{"compound": "Li3Co2P3O11", "space_group": "P1", "system": "element: Li", "method": "r²SCAN+U", "average binding energy of interstitial Li [eV atom⁻¹]": 1.21, "average Li insertion potential vs. Li metal [V]": 1.21, "volume increase of the Li-filled structure relative to the unfilled host [%]": -3.7, "incorporated Li content x (atoms/f.u.)": 1}
{"compound": "Cs2NaAs7 (cesium sodium arsenide)", "space_group": "P21", "method": "r²SCAN+rVV10", "V/N [Å3/atom]": 33, "lab value": "Cs2NaAs7 (P21/c): volume = 32.60 Å³/atom (200 K, diffraction)"}
{"compound": "intermetallic MgMn2Ni4Sn", "space_group": "P4/mmm", "method": "r2SCAN", "heat of formation [eV atom⁻¹]": -0.2}
{"compound": "Sr2FeRuO6 (strontium iron ruthenium oxide)", "space_group": "P4/mmm", "method": "r2SCAN", "net magnetic moment μ [μB per atom]": 0.0}